{"formula": "NbMoF6", "sg": "Fm-3m, #225", "xc": "r²SCAN+U", "calculated least direct gap [eV]": 0.40}
{"formula": "AgF3", "sg": "R-3c", "xc": "HSE06", "calculated least direct gap [eV]": 2.38, "density [g/cm³]": 4.48}
{"formula": "Li2SiAs2", "sg": "Pna21, #33", "xc": "HSE06", "calculated least direct gap [eV]": 2.11}
{"formula": "LiRhRuI6", "sg": "P312, #149", "case": "nonmagnetic calculation", "xc": "r²SCAN+rVV10", "calculated least direct gap [eV]": 0.68}
{"formula": "Rb4Ra2SnAs4", "sg": "Cc", "xc": "r²SCANh", "calculated least direct gap [eV]": 1.09, "calculated band gap with spin-orbit coupling [eV]": 1.07, "density [g/cm³]": 4.74}
{"formula": "TmO(OH)", "sg": "Pmn21, #31", "xc": "HSE06", "remark": "4f levels left out", "calculated least direct gap [eV]": 6.57}
{"formula": "TlF", "sg": "Pbcm, #57", "xc": "HSE06", "calculated least direct gap [eV]": 3.87}
{"formula": "K4TlI5", "sg": "C2/m", "xc": "PBE", "calculated least direct gap [eV]": 3.72}
{"formula": "MoSeI", "sg": "F-43m, #216", "xc": "HSE06", "calculated least direct gap [eV]": 1.88}
{"formula": "Cs2FeO3", "sg": "Cmcm, #63", "xc": "r²SCAN+U", "calculated least direct gap [eV]": 0.39}
{"formula": "CsRbPt", "sg": "Pnma, #62", "xc": "HSE06", "calculated least direct gap [eV]": 2.41}
{"formula": "CsFeSe2", "sg": "I-4m2, #119", "xc": "HSE06", "calculated least direct gap [eV]": 1.99}
{"formula": "TlAlAs2O6", "sg": "P21, #4", "xc": "r²SCAN+rVV10", "calculated least direct gap [eV]": 4.06}
{"formula": "CuPt3O6", "sg": "Cmmm, #65", "xc": "HSE06+D3", "calculated least direct gap [eV]": 0.20, "density [g/cm³]": 11.45}
{"formula": "Ga(OH)F2", "sg": "Cc, #9", "xc": "HSE06", "calculated least direct gap [eV]": 6.02}
{"formula": "NaDyO2", "sg": "C2/c, #15", "xc": "HSE06", "remark": "4f levels left out", "calculated least direct gap [eV]": 5.92}
{"formula": "ordered Cs0.5K0.5VF3", "sg": "P63/mmc, #194", "xc": "r²SCAN+U", "calculated least direct gap [eV]": 3.09}
{"formula": "Mg7Fe4O8(OH)10", "sg": "Cm, #8", "xc": "r²SCAN+rVV10", "calculated least direct gap [eV]": 1.24}
{"formula": "PtSnI6", "sg": "R-3", "xc": "HSE06", "calculated least direct gap [eV]": 0.99}
{"formula": "MgAl2S4", "sg": "I-4, #82", "xc": "HSE06", "calculated least direct gap [eV]": 4.52, "lab value": "MgAl2S4 (Pnma): optical gap = 4.33 eV (at 13 K, by optical absorption, on a single crystal)"}
{"formula": "Sr2YUO6", "sg": "P21/c, #14", "xc": "r²SCAN+U", "calculated least direct gap [eV]": 2.70}
{"formula": "Tl2Au4Se3", "sg": "Pmmn, #59", "xc": "HSE06", "calculated least direct gap [eV]": 1.52}
{"formula": "Pb2OI2", "sg": "Ibam, #72", "xc": "HSE06", "calculated least direct gap [eV]": 2.99}
{"formula": "MnI2", "sg": "I-42d", "xc": "r²SCAN+U+rVV10", "calculated least direct gap [eV]": 3.71, "lab value": "MnI2 (P-3m1): band gap = 4.4 eV (film, 1 layer, scanning tunnelling microscopy and spectroscopy)"}